First-principles data

Compound & Symmetry & Case & measured & Theory & Remark & Formation energy [eV/atom] \\
\hline
CoCu2Al4 & R-3m, rhombohedral & - & - & SevenNet-0 (machine-learned potential) & - & -0.19 \\
NiAgCuAl & Pmmm & - & - & PBEsol & - & -0.18 \\
Cu4GeTe5 & R-3m & - & - & PBEsol & - & 0.01 \\
Pb2Ge3Se5 & R-3m, rhombohedral & - & - & optB88-vdW & doubtful: it includes the strain energy of another functional's geometry & -0.43 \\
CaHgGe & P6_3/mmc, hexagonal & - & - & PET-OMat-S (machine-learned potential) & - & -0.43 \\
NaBa2O6Br & Fm-3m, cubic & - & - & rSCAN & - & -1.62 \\
MgCo2Sn & P4/mmm, tetragonal & - & - & PBEsol & - & -0.05 \\
Pd4NiCuSn2 & Pmmm, orthorhombic & - & - & LDA & doubtful: it includes the strain energy of another functional's geometry & -0.38 \\
Sr3LaTa2Fe2O12 & P1 & spins ferromagnetic & - & PBEsol & - & -2.74 \\
Fe3CoPt4 & C2/m, monoclinic & - & - & PBEsol & - & -0.18 \\
ZrVCu2Ge4 & P4mm & - & - & BLYP & - & -0.11 \\
YNi7Al4 & Pm, monoclinic & - & - & rMS-RPBEl & doubtful: it includes the strain energy of another functional's geometry & -0.47 \\
ordered Si3.5Ge0.5C3 & R3m, rhombohedral & - & - & r²SCAN+rVV10 & - & -0.14 \\
fct FePt & - & - & formation enthalpy -45.9 kJ/mol (give or take 0.02) & RPA@PBEsol & doubtful: it includes the strain energy of another functional's geometry & -0.33 \\
GeZr3SnO10 & R3m, rhombohedral & - & - & r²SCAN & - & -2.78 \\
Cs4Au2AsP & Amm2, orthorhombic & - & - & PET-OMat-S (machine-learned potential) & - & -0.50 \\
ordered GaAs0.5Sb0.5 & R3m, rhombohedral & - & - & SevenNet-l3i5 (machine-learned potential) & - & -0.22 \\
SrCu2CdSb2 & P-3m1, trigonal & - & - & HSE06 & - & -0.42 \\
NbMn8Ni3 & P3m1, trigonal & - & - & PBEsol & - & 0.05 \\
Ti2ZrSiGe5 & C2, monoclinic & - & - & PBEsol & - & -0.54 \\
SnMoSe4 & Cm, monoclinic & - & - & vdW-DF-cx & doubtful: it includes the strain energy of another functional's geometry & -0.28 \\
InSb3STe5 & Cm, monoclinic & - & - & r²SCAN+rVV10 & - & -0.22 \\
Hf3W2Se9Te & P3m1, trigonal & - & - & r²SCAN & doubtful: it includes the strain energy of another functional's geometry & -0.96 \\
Sr4BaS5 & I4/m & - & - & PBEsol & - & -2.17 \\